Simulation summary

r²SCAN predicts that PbZrO3 [P2_1/c, #14] has a heat of formation of -2.69 eV/atom.
MS-PBEl predicts that NbAu [Cmme, #67] (remark: doubtful: it includes the strain energy of another functional's geometry) has a heat of formation of -0.18 eV/atom.
r²SCAN predicts that Sr3Bi2O [Cmcm, #63] has a heat of formation of -1.65 eV/atom.
r²SCAN predicts that Hf3ZrTi2S4Se8 [P1, #1] (remark: doubtful: it includes the strain energy of another functional's geometry) has a heat of formation of -1.55 eV/atom.
WC gives Hf3Mn2Fe [P4/mmm, #123] (remark: doubtful: it includes the strain energy of another functional's geometry) a heat of formation of -0.20 eV/atom.
PBEsol gives Ti4Ga5Sn [P4/m, #83] a heat of formation of -0.48 eV/atom.
r²SCAN+D4 gives Bi2S3 [R-3c, #167] a heat of formation of -0.46 eV/atom. As measured, Bi2S3 (Pnma) has a formation enthalpy of -143.1 kJ/mol, or -0.2966 eV/atom (298 K, tabulated standard enthalpy of formation).
HSE06 predicts that AuSnBi2 [Pmmn] (remark: doubtful: it includes the strain energy of another functional's geometry) has a heat of formation of 0.05 eV/atom.
LDA predicts that BaCdAsF [P4/nmm, #129] (remark: doubtful: it includes the strain energy of another functional's geometry) has a heat of formation of -1.98 eV/atom.
r²SCAN+D3(BJ)-ATM gives AgCuS [Pnma, #62] a heat of formation of -0.20 eV/atom.
WC gives MgLaInSiO6 [I-4, #82] a heat of formation of -2.67 eV/atom.
LDA gives IrCo4 [I4/mmm, #139] (remark: doubtful: it includes the strain energy of another functional's geometry) a heat of formation of 0.07 eV/atom.
r²SCAN+rVV10 gives TiNiGe2 [P4/nmm] a heat of formation of -0.47 eV/atom.
optB88-vdW predicts that ordered Sn0.5Ge0.5 [P6_3/mmc, #194] (remark: doubtful: it includes the strain energy of another functional's geometry) has a heat of formation of 0.06 eV/atom.
HSE06 predicts that Au9Cu2Ag [Cmmm, #65] has a heat of formation of -0.03 eV/atom.
r²SCAN+D3(BJ) predicts that a 2D form of VPt3S4Se4 [Pm, #6] (1-layer) has a heat of formation of -0.46 eV/atom.